First-principles data

tetragonal ordered Mg0.5Hg0.5Te (I-42d, tetragonal) was studied in r2SCAN (remark: doubtful), where its low-frequency dielectric constant equals 13.

cubic Cl6 Fr2 Ga1 Na1 (Fm-3m, cubic) was studied in r2SCAN+D3(BJ)-ATM, where its low-frequency dielectric constant equals 7.

α-CaF2 ([110]–[001] shear strain: +3.38%) was studied in PBEsol, where its low-frequency dielectric constant equals 8. Experiment gives unstrained CaF2 (Fm-3m) a static permittivity of 6.798 (300 K, capacitance at 1 kHz).

Within r2SCAN, tetragonal ordered Rb0.5Li0.5Cl (P4/nmm, tetragonal) (+2.4% [001] uniaxial strain, lateral dimensions fixed) is found to have a low-frequency dielectric constant of 7.

Within r2SCAN, InAu2AsS4 (P1) (at 6 GPa) (remark: doubtful) is found to have a low-frequency dielectric constant of 17.

Within r2SCAN, 10H-SiC (P3m1, trigonal) (uniaxially strained by -1% along [0001]) is found to have a low-frequency dielectric constant of 10. As measured, unstrained SiC (α, P63mc) has a static permittivity of 9.7 (298 K).

Within PBEsol, rhombohedral Cs2 F6 Rb1 Rh1 (R-3, rhombohedral) ([11-20]–[0001] shear strain: +1.5%) is found to have a low-frequency dielectric constant of 9.

rhombohedral Lu1 O6 Sc3 (R3, rhombohedral) was studied in r2SCAN, where its low-frequency dielectric constant equals 18.

Within r2SCAN, InGa2AlAs4 (Cm) (on the lattice of InGa2AlP4) is found to have a low-frequency dielectric constant of 12.

monoclinic B3 Ca5 F1 O9 (Cm, monoclinic) was studied in r2SCAN, where its low-frequency dielectric constant equals 10.

monoclinic ordered Rb0.5Na0.5GeH3 (Pm, monoclinic) (using the KNaGe2H6 cell parameters) was studied in r2SCAN, where its low-frequency dielectric constant equals 8.

perovskite YScO3 was studied in r2SCAN+D3(BJ), where its low-frequency dielectric constant equals 25. Experiment gives YScO3 (amorphous) a static permittivity of 17 (film).

Within PBEsol, rhombohedral La1 Na1 S2 (R3m, rhombohedral) is found to have a low-frequency dielectric constant of 15.

monoclinic Al1 Ga2 P2 Sb1 (Cm, monoclinic) was studied in PBEsol (remark: doubtful), where its low-frequency dielectric constant equals 14.

Within r2SCAN+D3(BJ)-ATM, trigonal Rb1 Rh1 S2 (P-3m1, trigonal) is found to have a low-frequency dielectric constant of 11.

trigonal Cd1 S4 Se2 Zn5 (P3m1, trigonal) (using the MgZn5S4Se2 cell parameters) was studied in PBEsol (remark: doubtful), where its low-frequency dielectric constant equals 10.

Within r2SCAN, triclinic O12 Pb3 Sr4 Zr1 (P-1, triclinic) ((010)-plane biaxial strain: -1.6%) is found to have a low-frequency dielectric constant of 20.

rhombohedral O6 Sc1 Y3 (R-3, rhombohedral) was studied in PBEsol, where its low-frequency dielectric constant equals 14.

Ti4Pt4In2BiSb (I-4) (+4.5% uniaxial strain along [110], other dimensions held) was studied in PBEsol (remark: doubtful), where its low-frequency dielectric constant equals 30.

orthorhombic Na2 O3 Ti1 (Imm2, orthorhombic) was studied in PBEsol, where its low-frequency dielectric constant equals 13.

Within BLYP, wurtzite GaP (remark: doubtful) is found to have a low-frequency dielectric constant of 13. Experiment gives GaP (cubic, F-43m) a static permittivity of 11.1.

Within PBEsol, monoclinic Al4 As1 B2 N4 P1 (Cm, monoclinic) (remark: doubtful) is found to have a low-frequency dielectric constant of 12.

Be2CuAlS4 (I-42m) was studied in PBEsol, where its low-frequency dielectric constant equals 8.

cubic Ga1 O4 V1 (F-43m, cubic) was studied in r2SCAN, where its low-frequency dielectric constant equals 5.